## V2CSi (space group R-3m), +2.25% biaxial strain in the (0001) plane
LDA results
calculated band-gap energy: 0.00 eV

## trigonal Hg2ZnS3 (space group P3m1)
PBE results
calculated band-gap energy: 0.00 eV

## rhombohedral SrTiNi2Bi2 (space group R3m)
PBEsol results
calculated band-gap energy: 0.00 eV

## BiSbSe3 (space group P21/m)
r2SCAN results
calculated band-gap energy: 0.20 eV

## cubic Hf5SiN8 (space group F-43m)
PBE0@PBE results
calculated band-gap energy: 2.86 eV

## half-Heusler yttrium platinum antimonide, ε_biax = -1% in the (001) plane
PBEsol results
calculated band-gap energy: 0.40 eV
measured: unstrained YPtSb (F-43m): band gap 0.16 eV (high-temperature resistivity)

## spinel silicon nitride
PBE+D3 results
calculated band-gap energy: 3.39 eV
measured: band gap 4.8 eV (cubic spinel, powder, soft X-ray absorption and emission spectroscopy)

## orthorhombic ordered Al1.5Ga1.5N2As (space group Amm2), pressure: 20 GPa
PBE results
calculated band-gap energy: 0.00 eV

## Pt4Tl2Bi3I3, free-standing 2D crystal
r2SCAN results
calculated band-gap energy: 1.38 eV

## trigonal ordered ZnS0.5Se0.5 (space group P3m1)
HSE06 results
calculated band-gap energy: 2.75 eV

## trigonal Mo2Ru3 (space group P-3m1), pressure: 10 GPa
r2SCAN results
calculated band-gap energy: 0.00 eV

## monoclinic ordered Ge0.1875Si0.8125 (space group Cm), uniaxial strain ∥ [100]: -1%
PBE0@PBE results
calculated band-gap energy: 1.64 eV